First-principles data

formula & symmetry & case & lab value & theory & result \\
\hline
tetragonal perovskite BaTiO3 & - & +1% strain applied along the [100] axis & - & SevenNet-l3i5 (machine-learned potential) & lowest zone-center optical phonon frequency (negative if imaginary) -203.1 cm-1 \\
Zr3CN & No. 161 & (0001) biaxial strain, ε∥ = +3.6%, ε⊥ = 0 & - & PBE & calculated Eg 0.00 eV \\
ordered W0.5Mo0.5Te2 & No. 187 & - & - & LDA & volume 24.1 Å^3/atom \\
O2-LiCoO2 & No. 186 & (0001) in-plane biaxial strain of -2.25% & unstrained LiCoO2 (R-3m): volume 8.06 Å³/atom (diffraction) & MACE-MPA-0 (machine-learned potential) & volume 8.3 Å^3/atom \\